Benchmark for Mg3Hg (P63/mmc)

Lattice constant c
- calculated, DFT-PBE: 4.966 Å
- measured: 8.62 Å (Na3As type)
- measured: 8.656 Å (Na3As type)
- measured: 8.64 Å (Na3As type)

Volume
- calculated, DFT-PBE: 21.28 Å³/atom
- calculated, PET-MAD-S 1.6 (machine-learned potential): 20.59 Å³/atom
- calculated, r²SCAN+rVV10: 21.42 Å³/atom
- calculated, DFT-r2SCAN: 21.47 Å³/atom
- measured: 22.16 Å³/atom (diffraction)

Band gap
- calculated, DFT-r2SCAN: 0.00 eV
- calculated, PW91: 0.00 eV
- calculated, revPBE: 0.00 eV
- calculated, r²SCAN+rVV10: 0.00 eV
- calculated, DFT-HSE06: 0.00 eV
- calculated, DFT-PBE: 0.00 eV
- measured: 0 eV (hP8 (Na3As), a metal, no gap)

Lattice constant a
- calculated, DFT-PBE: 6.292 Å
- measured: 4.868 Å (Na3As type)
- measured: 4.83 Å (Na3As type)